## 1T-ZrTe2 [P-3m1], Pb substituting for Zr, 25% Pb
r2SCAN+rVV10 results
lattice parameter a: 4.118 Å
lattice parameter c: 6.532 Å
avg. dopant–NN distance (6 neighbors): 3.088 Å
ΔV/V (per-atom volumes): 3.613 %

## YCu4Ga8 [C2/m], Co substituting for Cu, 1 in 8
DFT-r2SCAN results
lattice parameter a: 10.12 Å
lattice constant b: 8.638 Å
lattice parameter c: 5.197 Å
avg. dopant–NN distance (10 neighbors): 2.558 Å
ΔV/V (per-atom volumes): -1.505 %

## CoMn₂B₂ [Cmmm], Ni substitutional on Co, 1 in 6
DFT-r2SCAN results
lattice parameter a: 2.936 Å
lattice constant b: 10.56 Å
lattice parameter c: 2.976 Å
avg. dopant–NN distance (2 neighbors): 2.144 Å
ΔV/V (per-atom volumes): 0.562 %

## H₃GaNF₃ [C2], Zn substitutional on Ga, 1 in 6
DFT-r2SCAN results
lattice parameter a: 5.455 Å
lattice constant b: 9.628 Å
lattice parameter c: 5.452 Å
avg. dopant–NN distance (6 neighbors): 1.973 Å
ΔV/V (per-atom volumes): -0.380 %

## strontium boride [Pm3̄m], Ba substitutional on Sr, 1 in 8
DFT-r2SCAN results
lattice parameter a: 4.201 Å
avg. dopant–NN distance (24 neighbors): 3.101 Å
ΔV/V (per-atom volumes): 0.736 %

## erbium manganite [Pnma]
DFT-PBEsol results
lattice parameter a: 5.470 Å
lattice constant b: 7.459 Å
lattice parameter c: 5.202 Å
ρ_calc: 8.455 g/cm³
average nearest-neighbour interatomic distance: 2.004 Å
min. internuclear distance: 1.931 Å
expt.: a = 5.792 Å (3.6 K, neutron powder diffraction, on the paper's own axes); ErMnO3 (hexagonal, P63cm): density = 7.282 g/cm³ (X-ray diffraction)

## InPd₈, (110) film, about 12 Å thick ({100} on the underlying cubic axes)
DFT-PBEsol results
lattice parameter a: 3.907 Å
lattice constant b: 11.76 Å
average nearest-neighbour interatomic distance: 2.740 Å
distance between the outermost atomic planes: 9.771 Å

## Pd₁₃Si₂ [P1̄], Ge substitutional on Si, 1 in 4
DFT-r2SCAN results
lattice parameter a: 5.019 Å
lattice constant b: 6.481 Å
lattice parameter c: 7.450 Å
avg. dopant–NN distance (7 neighbors): 2.498 Å
ΔV/V (per-atom volumes): 0.359 %

## Sr3Fe2O7 [I4/mmm], C substituting for O (site 1 of 3), 1 in 28
DFT-r2SCAN results
lattice parameter a: 3.859 Å
lattice parameter c: 19.95 Å
avg. dopant–NN distance (2 neighbors): 1.883 Å
ΔV/V (per-atom volumes): 0.682 %

## SrMgIrGe2 [I-4m2], Si substituting for Ge, 1 in 10
DFT-r2SCAN results
lattice parameter a: 4.234 Å
lattice parameter c: 11.21 Å
avg. dopant–NN distance (5 neighbors): 2.522 Å
ΔV/V (per-atom volumes): -0.523 %

## hafnium disulphide, Cl substitutional on S in a sheet, 1 in 24
DFT-r2SCAN results
lattice parameter a: 3.630 Å
distance between the outermost atomic planes: 2.952 Å
avg. dopant–NN distance (3 neighbors): 2.695 Å
change in the in-plane area per atom: -0.482 %

## Mo₂NbSiC₄ [P3m1], Ge substitutional on C (next to 3 Nb and 1 Si), 1 in 16
DFT-r2SCAN results
lattice parameter a: 3.236 Å
lattice parameter c: 11.35 Å
avg. dopant–NN distance (4 neighbors): 2.445 Å
ΔV/V (per-atom volumes): 2.551 %

## AlCdScAg [Pmmm]
DFT-r2SCAN results
lattice parameter a: 4.355 Å
lattice constant b: 4.044 Å
lattice parameter c: 4.354 Å
ρ_calc: 6.329 g/cm³
average nearest-neighbour interatomic distance: 2.971 Å
average bond length from Cd to its 12 closest atoms: 3.007 Å

## ZrSnTe4 [Imma]
DFT-r2SCAN results
lattice parameter a: 7.977 Å
lattice constant b: 8.312 Å
lattice parameter c: 12.15 Å
ρ_calc: 5.939 g/cm³
average nearest-neighbour interatomic distance: 2.926 Å
min. internuclear distance: 2.903 Å

## ordered AlAs₀.₅Sb₀.₅ [R3̄m]
DFT-r2SCAN results
lattice parameter a: 3.812 Å
lattice parameter c: 19.82 Å
ρ_calc: 5.006 g/cm³
average nearest-neighbour interatomic distance: 2.697 Å
average bond length from As to its 6 closest atoms: 2.638 Å

## ZrSeTe [Cm], Sb substitutional on Te (site 1 of 4), 1 in 12
r2SCAN+D3(BJ) results
lattice parameter a: 14.70 Å
lattice constant b: 3.863 Å
lattice parameter c: 13.48 Å
avg. dopant–NN distance (3 neighbors): 2.908 Å
ΔV/V (per-atom volumes): -1.075 %

## Ni₃RuY₂P₄ [P4̄m2], S substitutional on P (site 2 of 3), 1 in 16
DFT-r2SCAN results
lattice parameter a: 3.991 Å
lattice parameter c: 9.149 Å
avg. dopant–NN distance (4 neighbors): 2.274 Å
ΔV/V (per-atom volumes): 0.363 %

## ordered PbSn₄Se₂.₅Te₂.₅ [P1]
DFT-PBEsol results
lattice parameter a: 4.345 Å
lattice constant b: 8.729 Å
lattice parameter c: 15.63 Å

## ZnCd₅Se₃Te₃ [P3m1], P substitutional on Te (site 2 of 3), 1 in 9
DFT-r2SCAN results
lattice parameter a: 4.375 Å
lattice parameter c: 21.90 Å
avg. dopant–NN distance (4 neighbors): 2.399 Å
ΔV/V (per-atom volumes): -2.077 %

## B1 gallium(III) nitride
DFT-r2SCAN results
lattice parameter a: 4.217 Å

## NbHf₄C₅ [C2/m], Ti substitutional on Hf (site 1 of 2), 1 in 12
DFT-r2SCAN results
lattice parameter a: 5.617 Å
lattice constant b: 3.243 Å
lattice parameter c: 13.39 Å
avg. dopant–NN distance (6 neighbors): 2.264 Å
ΔV/V (per-atom volumes): -1.166 %

## magnesium carbodiimide [R3̄m], Se substitutional on Mg, 6.25% Se
DFT-HSE06 results
lattice parameter a: 3.298 Å
lattice parameter c: 14.09 Å
avg. dopant–NN distance (6 neighbors): 2.435 Å
ΔV/V (per-atom volumes): 1.957 %

## MgH₂OCl₂ [Pnma]
DFT-r2SCAN results
lattice parameter a: 8.849 Å
lattice constant b: 3.628 Å
lattice parameter c: 11.32 Å
expt.: a = 8.899, b = 3.634, c = 11.398 Å (powder, on the paper's own axes)

## CoLaN₃ [C2/m]
DFT-r2SCAN results
lattice parameter a: 10.71 Å
lattice constant b: 4.045 Å
lattice parameter c: 7.447 Å